DFT results

DFT-PBEsol gives GaAl₂N₃ [Cm] a calculated maximum gap around the Fermi energy of 3.315 eV and a calculated E_gap (HOMO-LUMO) of 3.315 eV. Experiment gives GaAl2N3 (alloy, P63mc) a band gap of 4.87 eV (film, optical transmittance and reflectance).
PBEsol+D3 predicts that an ordered GaP₀.₄As₀.₆(112̄0) slab [R3m] (3.9 Å film) (remark: doubtful: it includes the strain energy of another functional's geometry) has a specific surface energy of 0.78 J m⁻².
DFT-r2SCAN gives an alpha-KHF₂(100) slab [I4/mcm] (13.7 Å film) a valence band maximum below the vacuum level of 8.67 eV.
MACE-MPA-0 (machine-learned potential) predicts that PdHg₂Al [Pm] has a highest Γ-point phonon frequency of the simulation cell of 271.5 1/cm.
PBE+D3 gives a neutral missing chlorine atom (next to 6 K) in ordered Cs₀.₂₅K₀.₇₅Cl [Pm3̄m] (32-atom cell) a net spin magnetic moment per cell of 1 μ_B and a largest single-site spin moment (m_max) of 0.203 μ_B.
DFT-r2SCAN predicts that Si₄CGe₃ [R3m] has a D(E) averaged from about 0.4 eV below to about 0.4 eV above E_F of 0.072 states/eV per atom.
DFT-PBE gives LiNbS₃ [R3c] a frequency of the lowest Γ-point optical mode (negative values denote imaginary frequencies) of 75.07 1/cm.
DFT-PBEsol predicts that neutral hydrogen at an interstitial site in B2 NiAl (32-atom cell) has a D(E) averaged from about 0.4 eV below to about 0.4 eV above E_F of 0.386 states/eV per atom.